Computed values

| Formula | Space group | Case | Method | Result | measured |
|---|---|---|---|---|---|
| Ag2SrSnCl6 | R3 | - | HSE06 | calculated smallest direct gap 4.549 eV; hole mass (harmonic mean over directions) 4.078 m_e; shear modulus (Hill average) 6.12 GPa; Young's modulus (Hill average) 16.79 GPa; elastic constant C11 32.37 GPa; elastic constant C12 20.38 GPa | - |
| CsCdAs | #12 | - | HSE06 | calculated smallest direct gap 1.208 eV | - |
| cubic boron monoarsenide | #216 | uniaxial strain ∥ [001]: +3%, transverse dimensions constant | HSE06 | calculated smallest direct gap 3.916 eV; energy relative to the unstrained cell 11.02 meV/atom; uniaxial stress, positive in tension 8.562 GPa | unstrained BAs (zinc blende, F-43m): smallest direct gap 4.12 eV (300 K, spectroscopic ellipsometry) |
| ordered Mg₀.₅Cd₀.₅O | #122 | at 12 GPa | GW (G0W0 from r2SCAN) | calculated smallest direct gap 3.155 eV | - |